Compound; Space group; System; Method; Remark; Highest phonon wavenumber at q = 0 (without LO–TO splitting) [cm-1]; expt.
Ba2LaTaO6; C2/m; -; r2SCAN meta-GGA; without LO-TO splitting; 784; -
CaTa2O6; Imm2; -; MACE-MPA-0 (machine-learned potential); without LO-TO splitting; 918; -
hexagonal Mo1 S2; P-6m2; -; r2SCAN+rVV10; without LO-TO splitting; 471; Mo1 S2 (P63/mmc): highest zone-centre phonon = 470 cm⁻¹ (300 K, infrared reflectivity)
Li2TlAsO4; I-42m; -; r2SCAN meta-GGA; without LO-TO splitting; 783; -
P2SSe2; C2/m; on the lattice of As2SSe2; rVV10; without LO-TO splitting; 445; -
triclinic Ag2 Ge1 Se2 Te2 Zn1; P1; -; GGA-PBEsol; without LO-TO splitting; 244; -
orthorhombic B1 C1 V2; Amm2; -; r2SCAN meta-GGA; without LO-TO splitting; 667; -
monoclinic Cd1 Cu2 S1 Se3 Si1; Cm; -0.8% uniaxial strain along [100]; PET-MAD-S 1.6+D3(BJ) (machine-learned potential); without LO-TO splitting; 456; -
monoclinic Fe2 Nb9 Ru1; C2/m; -; GGA-PBEsol; without LO-TO splitting; 272; -
tetragonal GeP; -; -; GGA-PBEsol; without LO-TO splitting; 317; GeP (C2/m): highest zone-centre phonon = 375 cm⁻¹ (single crystal, polarised Raman)
Ba6Se3TeS2; C2/m; -2% biaxial strain in the (001) plane; GGA-PBEsol; without LO-TO splitting; 188; -
monoclinic O6 Pb1 Sn1 Sr2; P21/c; at 12 GPa; MACE-MPA-0 (machine-learned potential); without LO-TO splitting; 722; -
monoclinic Ni1 V5; P2/m; -; MEAM (force field); without LO-TO splitting; 327; -
C49 TiSi2; -; +3% uniaxial strain along [001]; HSE06 hybrid DFT; without LO-TO splitting; 451; -
Li2LaBiTe4; P2/m; -; GGA-PBEsol; without LO-TO splitting; 222; -
tetragonal Ca1 Co1 P2 Rh1; I-4m2; +1.5% shear strain between [110] and [001]; GGA-PBEsol; without LO-TO splitting; 376; -